In experiments on InN (P63mc) at ambient pressure, the volume is 15.39 Å³/atom (diffraction). LDA predicts that InN (space group F-43m) (at 2.5 GPa) has a volume of 15.0 Å³/atom.